{"compound": "Ga3AlN4", "space_group": "Pm, no. 6", "system": "-1% (001) biaxial strain", "method": "GFN1-xTB (tight binding)", "volume [Å³/atom]": 12.6}
{"compound": "Ru4Ir3", "space_group": "R-3m, no. 166", "method": "PET-OMat-S (machine-learned potential)", "volume [Å³/atom]": 14.1}
{"compound": "wurtzite CdTe", "space_group": "P6_3mc, no. 186", "method": "r2SCAN meta-GGA", "volume [Å³/atom]": 35.3, "measured": "CdTe (F-43m): volume = 34.01 Å³/atom (diffraction)"}
{"compound": "alpha-Ga2O3", "space_group": "R-3c", "method": "GGA-PBEsol", "volume [Å³/atom]": 9.7, "measured": "Ga2O3 (C2/m): volume = 10.44 Å³/atom (273 K, diffraction)"}